{"formula": "Ga2Al2NP3", "sg": "Cm", "xc": "PBEsol", "energy of formation [eV/atom]": -0.51}
{"formula": "manganese iron rhodium germanide MnFeRhGe", "sg": "F-43m", "case": "-0.8% (111) biaxial strain", "xc": "PBEsol", "volume [Å³/atom]": 12.2}
{"formula": "sodium molybdenum gallium fluoride NaMoGa2F6", "sg": "Fm-3m", "xc": "MS1", "volume [Å³/atom]": 15.5}
{"formula": "Ti3AlC2 MAX phase", "case": "shear strain of +4.5% between the [1-100] and [0001] directions", "xc": "vdW-DF-cx", "density of states within about 0.4 eV of the Fermi level [states/eV per atom]": 0.329}
{"formula": "Ga5Al3Se5S3", "sg": "P3m1", "xc": "HSE12", "computed band gap [eV]": 1.98}
{"formula": "bismuth niobium oxide BiNbO4", "sg": "I41/amd", "xc": "LDA", "hole mass (harmonic mean over directions) [m_e]": 0.647}
{"formula": "chalcopyrite CdGeP2", "sg": "I-42d", "case": "+4.5% biaxial strain in the (001) plane", "xc": "r2SCAN", "volume [Å³/atom]": 23.2, "expt.": "unstrained CdGeP2 (I-42d): volume 22.15 Å³/atom (diffraction)"}
{"formula": "cesium rubidium gadolinium oxide CsRb3Gd4O8", "sg": "R-3m", "xc": "PBEsol+SOC", "net moment [μB/atom]": 1.74}
{"formula": "Mn2IrCo2PtAl2", "sg": "P-4m2", "xc": "PBEsol", "lowest optical phonon at the zone centre (negative if imaginary) [cm⁻¹]": 94.37}
{"formula": "Ta-W-Mo compound TaW2Mo5", "sg": "P42/mmc", "xc": "WC", "density of states within about 0.4 eV of the Fermi level [states/eV per atom]": 0.506}
{"formula": "CsLiO8BrCl", "sg": "R3m", "xc": "MACE-MPA-0+D3(BJ) (machine-learned potential)", "remark": "without LO-TO splitting", "top optical phonon [cm-1]": 1023}
{"formula": "MoPF6", "sg": "R-3", "xc": "HSE06", "net moment [μB/atom]": 0.38}
{"formula": "Zr-V compound Zr8V", "sg": "I4/mmm", "xc": "MACE-MPA-0 (machine-learned potential)", "remark": "not the ground state", "lowest optical phonon at the zone centre (negative if imaginary) [cm⁻¹]": -48.64}
{"formula": "LiScTaCoCu2Al3", "sg": "Pm", "case": "+1.6% (001) biaxial strain", "xc": "PBEsol", "density of states within about 0.2 eV of the Fermi level [states/eV per atom]": 0.711, "energy relative to the unstrained cell [meV/atom]": 3.130, "mean in-plane stress, positive in tension [GPa]": 1.955}
{"formula": "Mn2Ge", "sg": "P63/mmc", "xc": "PBEsol", "lattice constant a [Å]": 4.112, "lattice constant c [Å]": 4.979, "density [g/cm³]": 8.315, "mean distance to the nearest neighbour [Å]": 2.412, "shortest distance from Mn to its first shell of neighbours [Å]": 2.374, "longest distance from Mn to its first shell of neighbours [Å]": 2.680}
{"formula": "La-Mn-In compound LaMnIn5", "sg": "P4/mmm", "xc": "rMS-RPBEl", "computed band gap [eV]": 0.00}
{"formula": "BaTiAs2O8", "sg": "P-3", "case": "+1.5% (0001) biaxial strain", "xc": "r2SCAN", "volume [Å³/atom]": 14.6}
{"formula": "CsMg2Cd2As3", "sg": "P4mm", "xc": "r2SCAN", "hole mass (harmonic mean over directions) [m_e]": 0.429, "shear modulus (Hill average) [GPa]": 18.41, "Young's modulus (Hill average) [GPa]": 45.91, "energy relative to the P-4m2 structure [meV/atom]": 5.82, "Poisson's ratio (Hill average)": 0.247}
{"formula": "ilmenite NiTiO3", "sg": "R-3", "case": "under 8 GPa", "xc": "HSE06", "net moment [μB/atom]": 0.40, "expt.": "NiTiO3 (R-3) at ambient pressure: saturation moment per atom 0.446 μB (in a saturating field, 1.5 K, pulsed-field magnetisation)"}
{"formula": "AgCu2PO4", "sg": "I-42m", "xc": "MACE-MPA-0 (machine-learned potential)", "energy of formation [eV/atom]": -1.20}
{"formula": "strontium mercury germanide Sr2HgGe", "sg": "Pm-3m", "xc": "PET-OMAD-S (machine-learned potential)", "shear modulus (Hill average) [GPa]": 21.30, "Young's modulus (Hill average) [GPa]": 52.91, "highest zone-centre vibration of the computed cell [cm⁻¹]": 140.5, "energy relative to the Fm-3m order [meV/atom]": 47.34, "Poisson's ratio (Hill average)": 0.242, "longitudinal speed of sound in a polycrystal [km/s]": 3.101}
{"formula": "magnesium zinc sulfide MgZn5S6", "sg": "C222", "xc": "M05", "reflectance at 589 nm [%]": 13.74, "refractive index at 589 nm": 2.178, "extinction coefficient at 589 nm": 0.000, "refractive index at 193 nm": 3.041, "extinction coefficient at 193 nm": 0.715}
{"formula": "Cu-Ir compound CuIr7", "sg": "Fm-3m", "case": "-2% (001) biaxial strain", "xc": "r2SCAN", "computed band gap [eV]": 0.00}
{"formula": "Ti4MoSe8", "sg": "C2/m", "xc": "r2SCAN", "remark": "doubtful: it includes the strain energy of another functional's geometry", "energy of formation [eV/atom]": -1.17}
{"formula": "La-Al-Cd compound La4Al3Cd", "sg": "C2/m", "xc": "OFR2", "remark": "doubtful: it includes the strain energy of another functional's geometry", "energy of formation [eV/atom]": -0.42}
{"formula": "Sr4MgO5", "sg": "I4/m", "xc": "PBEsol", "hole mass (harmonic mean over directions) [m_e]": 0.865, "shear modulus (Hill average) [GPa]": 61.39, "Young's modulus (Hill average) [GPa]": 152.3, "elastic constant C11 [GPa]": 186.3, "elastic constant C12 [GPa]": 59.99}
{"formula": "calcium indium tin oxide CaIn2SnO6", "sg": "R-3", "xc": "SevenNet-0 (machine-learned potential)", "bulk modulus [GPa]": 92}
{"formula": "indium gallium aluminum phosphide InGa2AlP4", "sg": "P-42m", "xc": "PBEsol", "energy of formation [eV/atom]": -0.38}
{"formula": "CaZn", "sg": "Pnma", "xc": "HSE06", "bulk modulus [GPa]": 30}
{"formula": "AsAuF6", "sg": "Fm-3m", "xc": "SevenNet-l3i5 (machine-learned potential)", "energy of formation [eV/atom]": -1.67}
{"formula": "ruthenium cobalt silicide RuCoSi", "sg": "P4/nmm", "xc": "SevenNet-l3i5 (machine-learned potential)", "shear modulus (Hill average) [GPa]": 55.85, "Young's modulus (Hill average) [GPa]": 149.4, "elastic constant C11 [GPa]": 190.3, "elastic constant C12 [GPa]": 119.5, "elastic constant C13 [GPa]": 127.2, "elastic constant C33 [GPa]": 268.6}
{"formula": "Ca2PtAu", "sg": "Amm2", "case": "+2.4% uniaxial strain along [100]", "xc": "CHGNet 0.3.0 (machine-learned potential)", "volume [Å³/atom]": 24.7}